[rVV10] tetragonal TiCoAgAl (space group #99) (remark: doubtful: it includes the strain energy of another functional's geometry): formation energy from the elements = -0.3 eV atom⁻¹
[SevenNet-0 (machine-learned potential)] tetragonal Li2Cd2Ti (space group #83): Voigt–Reuss–Hill shear modulus = 13.16 GPa, modulus of elasticity (Hill average) = 35.24 GPa, elastic tensor component C11 = 60.96 GPa, elastic tensor component C12 = 21.10 GPa, elastic tensor component C13 = 29.09 GPa, elastic tensor component C33 = 47.09 GPa
[DFT-HSE06] cubic Ca4MgAu (space group #216): density of states within about 0.4 eV of the Fermi energy = 0.712 states/eV per atom
[PET-OMat-S (machine-learned potential)] monoclinic Mg2CdHgZn2Te6 (space group #5): Voigt–Reuss–Hill shear modulus = 15.06 GPa, modulus of elasticity (Hill average) = 39.76 GPa, maximum zone-centre phonon frequency ω_max of the modelled cell = 261.8 1/cm, energy of mixing ΔE_mix (reference states: MgHgZnTe3 and MgCdZnTe3, both in space group Imm2) = 0.225 meV atom⁻¹, isotropic Poisson ratio (VRH) = 0.320, longitudinal sound velocity vl (polycrystalline) = 3.308 km/s
[DFT (LDA)] Ti6CuTe2 (space group P-62m), (10-10) surface, 12.2 Å film: density of states within about 0.2 eV of the Fermi energy = 1.454 states/eV per atom
[r²SCAN+rVV10] (10-10)-oriented hexagonal Sr2Au3Ga6 surface (space group #189), d_slab = 6.8 Å (remark: doubtful: it includes the strain energy of another functional's geometry): surface energy = 1.1 J/m^2
[DFT-r2SCAN] hexagonal Y5Ge3 (space group #193): density of states within about 0.4 eV of the Fermi energy = 0.528 states/eV per atom
[DSH] rhombohedral Ba3W2O9 (space group #167): theoretical max. energy gap near EF = 6.528 eV, theoretical E_LUMO − E_HOMO = 6.528 eV
[r²SCAN+D3(BJ)-ATM] tetragonal CdAl2Te4 (space group #111), neutral Al on the Cd site, supercell size: 28 atoms: theoretical max. energy gap near EF = 1.844 eV, theoretical E_LUMO − E_HOMO = 0.000 eV
[DFT (LDA)] monoclinic VPtS4 (space group #12): theoretical band gap = 0.0 eV
[DFT-PBEsol] double perovskite La2NiPtO6: polycrystalline shear wave velocity = 2.520 km/s, elastic Debye temperature θD = 367.0 K
[DFT-HSE06] (1 0 0)-oriented tetragonal HfZrCoSi2 surface (space group #119), d_slab = 3.8 Å (remark: doubtful): WF = 3.6 eV
[DFT-HSE06] (11-20)-oriented rhombohedral CuGePS surface (space group #160), d_slab = 7.5 Å: theoretical band gap = 1.2 eV
[SevenNet-l3i5+D3(BJ) (machine-learned potential)] monoclinic La3NTe3 (space group #12) (remark: doubtful: the cell is unstable against strain in DFT): B0 = 51 GPa
[DFT-HSE06] monoclinic PbSn4Te5 (space group #12), substitutional Sb impurity at the Sn site (site 2 of 2), 1-in-12 replacement: theoretical E_LUMO − E_HOMO = 0.000 eV
[PET-OMat-S (machine-learned potential)] monoclinic PtCu5 (space group #8), substitutional Co impurity at the Cu site (site 5 of 5), 1-in-30 replacement: substitution energy = 0.6 eV
[TASK] Si (space group P21/m), (110) surface, 9.7 Å film, hydrogen-capped: ionisation energy = 4.9 eV
[r²SCAN-L] cubic Na19Li12Mg (space group #225): density of states within about 0.4 eV of the Fermi energy = 0.502 states/eV per atom
[HSEsol+SOC] (1 0 0)-oriented orthorhombic Ta3WMo2 surface (space group #65), d_slab = 9.2 Å (remark: doubtful: it includes the strain energy of another functional's geometry): surface energy = 3.0 J/m^2
[r²SCAN+D4] (0 1 0)-oriented monoclinic InAl2As3 surface (space group #9), d_slab = 18.5 Å: surface energy = 0.8 J/m^2
[OFR2] C11b Ti2Pd: density of states within about 0.4 eV of the Fermi energy = 0.745 states/eV per atom
[DFT-r2SCAN] triclinic W2MoS6 (space group #1), substitutional As impurity at the S site (site 5 of 6), 1-in-24 replacement (remark: doubtful: it includes the strain energy of another functional's geometry): substitution energy = 2.0 eV
[DFT-HSE06] monoclinic Ti3B4 (space group #12), substitutional In impurity at the Ti site (7-fold site), 1-in-15 replacement: density of states within about 0.4 eV of the Fermi energy = 0.237 states/eV per atom
[SCAN+rVV10] tetragonal CsKPdH4 (space group #119): electron band mass = 0.77 m₀
[DFT-HSE06] tetragonal NbMo3 (space group #123), neutral Nb vacancy, 32-atom host supercell, Nb-rich regime (remark: doubtful: it includes the strain energy of another functional's geometry): defect formation energy = 5.3 eV
[DFT-HSE06] AuCu2Zn, (110) film, about 9 Å thick ({101} on the underlying tetragonal axes), with Ag for the outermost Au: theoretical band gap = 0.0 eV
[rVV10] monoclinic HCuTlSeO5 (space group #11), substitutional Sn impurity at the Tl site, 1-in-4 replacement (remark: not the ground state): doped-site bond distance d_avg, averaged over the 8 nearest neighbours = 2.700 Å, change in cell volume per atom = -0.287 %
[DFT-PBEsol] (11-20)-oriented trigonal RbMgSbBr6 surface (space group #149), d_slab = 14.1 Å: electron affinity χ = 3.9 eV
[HISS] Sc3Ta2NbC6, (010) surface slab, thickness ≈ 14 Å, indexed as {11-20} in the underlying hexagonal cell: theoretical band gap = 0.0 eV
[DFT-r2SCAN] monoclinic Sr2Sn3O8 (space group #12): reciprocal of the direction-averaged inverse hole effective mass = 4.622 m₀
[DFT-r2SCAN] (0 1 0)-oriented monoclinic Ag2Cu2TeO6 surface (space group #12), d_slab = 8.8 Å (remark: not the ground state): theoretical band gap = 0.4 eV
[DFT (LDA)] Ga2AlN3 (space group Pm): theoretical max. energy gap near EF = 2.428 eV, theoretical E_LUMO − E_HOMO = 2.428 eV [measured: Ga2AlN3 (alloy, P63mc): band gap 4.09 eV (film, photoluminescence peak)]